MgCd4SeTe4 in R3m
functional: r2SCAN50
computed electronic band gap: 3.65 eV

orthorhombic Zn₃Co₆Si₂Ge in Cmmm, No. 65, +1% biaxial strain in the (001) plane
functional: HSE12
mean atomic volume: 11.0 Å^3/atom

monoclinic Au₆Rb₂Se₃S in Cm, No. 8
functional: GGA-PBEsol
hole eff. mass (directional harmonic avg.): 0.360 m_e
polycrystalline shear modulus in the Voigt-Reuss-Hill approximation: 6.74 GPa
Young's modulus E in the Hill approximation: 17.60 GPa
Poisson's ratio (Voigt–Reuss–Hill average): 0.305
speed of sound (longitudinal, polycrystalline): 1.725 km s⁻¹

rhombohedral GaInAg₂O₄ in R3̄m, No. 166, 2 + 2 superlattice
functional: GGA-PBEsol
mean atomic volume: 13.2 Å^3/atom

tetragonal GaIn₅Pd₂Ir₄ in I4/mmm, No. 139
functional: AM05
remark: doubtful: it includes the strain energy of another functional's geometry
mixing energy relative to Ir₂PdGa₃ and Ir₂PdIn₃ in the P4/mmm structure: 7.284 meV/atom

rhombohedral Mo₄Mn in R3̄m, No. 166
functional: HSE
remark: not the ground state; doubtful
ΔEf: 0.17 eV atom⁻¹

cubic NiTaSi in F4̄3m, No. 216, +2% biaxial strain in the (001) plane
functional: r²SCAN
ρ(300 K): 69.9 μΩ·cm

Mg3ZnS3Te in R3m, on the lattice of Cd3ZnS3Te
functional: HISS
computed electronic band gap: 3.08 eV

rhombohedral AlBAs₂ in R3m, No. 160, at 20 GPa
functional: LDA
computed electronic band gap: 0.00 eV

B8 magnesium telluride, +3% biaxial strain in the (11-20) plane, other dimensions held
functional: HISS+SOC
computed direct band gap: 2.608 eV
experiment: unstrained MgTe (F-43m): band gap = 3.5 eV (quoted in the Experimental column of Table 1)

luzonite-type In₀.₂₅Ga₀.₇₅As
functional: GGA-PBEsol
remark: doubtful: the gap is so narrow that the bands may be crossed or inverted
computed direct band gap: 0.084 eV
experiment: In0.25Ga0.75As (alloy, F-43m): band gap = 1.18 eV (film, strained on GaAs, optical measurement)

rhombohedral ordered Sc₀.₅In₀.₅N in R3m, No. 160, -1.5% biaxial strain in the (0001) plane
functional: PET-MAD-S 1.6+D3(BJ) (machine-learned potential)
mean atomic volume: 14.6 Å^3/atom

tetragonal CuFr₅O₂Po in P4/mmm, No. 123
functional: N12-SX
computed direct band gap: 1.350 eV

tetragonal Pb₂ZnBeAs₄ in I4̄, No. 82
functional: GGA-PBEsol
mean atomic volume: 24.6 Å^3/atom

vacancy-ordered double perovskite Rb2TiCl6 in Fm-3m
functional: r²SCAN
ΔEf: -2.12 eV atom⁻¹
experiment: formation enthalpy = -1767 kJ/mol

triclinic H₄MgCdO₄ in P1, No. 1
functional: LDA
average electron effective mass: 0.37 m_e

monoclinic Sc₂GeSe₄ in C2/m, No. 12
functional: PET-MAD-S 1.6 (machine-learned potential)
polycrystalline shear modulus in the Voigt-Reuss-Hill approximation: 29.11 GPa
Young's modulus E in the Hill approximation: 73.27 GPa
Poisson's ratio (Voigt–Reuss–Hill average): 0.259
speed of sound (longitudinal, polycrystalline): 4.391 km s⁻¹
isotropic aggregate VS: 2.506 km s⁻¹
Debye temperature from elastic constants: 285.5 K

rhombohedral AuLiF₂ in R3̄m, No. 166
functional: HSE
computed electronic band gap: 2.37 eV

orthorhombic AlGa₂N₂As in Imm2, No. 44
functional: GGA-PBEsol
lowest ω_opt(Γ) (< 0 if imaginary): 100.9 1/cm

tetragonal Ga₃Ni₂Co in P4/mmm, No. 123, at 2 GPa
functional: r²SCAN
relative change in volume ΔV/V0: -1.064 %

monoclinic NbBaP₂O₈ in C2/m, No. 12
functional: MACE-MPA-0 (machine-learned potential)
remark: without LO-TO splitting
maximum zone-center phonon frequency (no LO-TO splitting): 1103 1/cm

monoclinic Zn₄Au₄Y₂CaSr in C2/m, No. 12
functional: r²SCAN
mean atomic volume: 22.2 Å^3/atom

rhombohedral ordered Hg₀.₆Zn₀.₄Se in R3m, No. 160
functional: Stillinger-Weber (force field)
polycrystalline shear modulus in the Voigt-Reuss-Hill approximation: 21.93 GPa
Young's modulus E in the Hill approximation: 58.39 GPa
second-order elastic constant C11: 96.25 GPa
second-order elastic constant C12: 45.42 GPa
second-order elastic constant C13: 38.30 GPa
second-order elastic constant C33: 85.42 GPa

trigonal In₃Rh₂ in P3̄m1, No. 164, at 16 GPa
functional: r2SCAN+rVV10
mean density of states in a window of roughly ±0.2 eV centred on EF: 0.548 states/eV per atom